| Formula | Symmetry | experiment | Functional | Result |
|---|---|---|---|---|
| monoclinic KAsSe2 | Cc | - | HSE06+D3 | lattice constant a 7.594 Å; lattice constant b 10.192 Å; lattice constant c 12.466 Å; cell angle β 108.94 degrees |
| alpha-Zr | P63/mmc | a = 3.23, c = 5.14 Å (hcp, 298 K) | optB86b-vdW | lattice constant a 3.203 Å; lattice constant c 5.135 Å |
| δ-CsPbI3 | Pnma | a = 10.455, b = 4.801, c = 17.773 Å (powder X-ray diffraction, on the paper's own axes) | DFT (r2SCAN) | lattice constant a 10.671 Å; lattice constant b 4.848 Å; lattice constant c 18.014 Å |
| orthorhombic SrGa2S4 | Fddd | a = 12.222, b = 20.501, c = 20.843 Å (orthorhombic layered, single crystal, 293 K, Fddd setting, single-crystal XRD, on the paper's own axes) | DFT-PBE | lattice constant a 12.356 Å; lattice constant b 20.765 Å; lattice constant c 21.235 Å |
| monoclinic Na2In2GeS6 | Cc | a = 12.165, b = 7.821, c = 12.236 Å (single crystal, 293 K, single-crystal X-ray diffraction, on the paper's own axes) | hybrid DFT (HSE06) | lattice constant a 12.192 Å; lattice constant b 7.991 Å; lattice constant c 12.436 Å; cell angle β 108.45 degrees |
| Eu2O2(SO4) | C2/c | - | r2SCAN+D3 | lattice constant a 13.795 Å; lattice constant b 4.168 Å; lattice constant c 8.078 Å; cell angle β 107.40 degrees |
| kesterite Cu2ZnGeS4 | - | a = 5.343, c = 10.511 Å (295 K, neutron powder Rietveld refinement) | DFT-PBEsol | lattice constant a 5.268 Å; lattice constant c 10.485 Å |
| monoclinic SbTeI | C2/m | a = 13.698, b = 4.229, c = 9.191 Å (monoclinic, single crystal, single-crystal XRD, on the paper's own axes) | r2SCAN-L | lattice constant a 14.584 Å; lattice constant b 4.304 Å; lattice constant c 9.724 Å; cell angle β 130.22 degrees |
| orthorhombic PtSi | Pnma | a = 5.595, b = 3.603, c = 5.932 Å (diffraction, on the paper's own axes) | rVV10 | lattice constant a 5.734 Å; lattice constant b 3.659 Å; lattice constant c 6.065 Å |
| cubic Na3Si17 | Fd-3m | a = 14.717 Å (single crystal, X-ray diffraction from) | DFT (LDA) | lattice constant a 14.592 Å |
| rock-salt BaO | Fm-3m | a = 5.523 Å (face-centred cubic) | DFT (r2SCAN) | lattice constant a 5.576 Å |
| tetragonal Cs5P5Se12 | P-4 | a = 13.968, c = 7.546 Å (292 K, diffraction) | SCAN | lattice constant a 14.108 Å; lattice constant c 7.596 Å |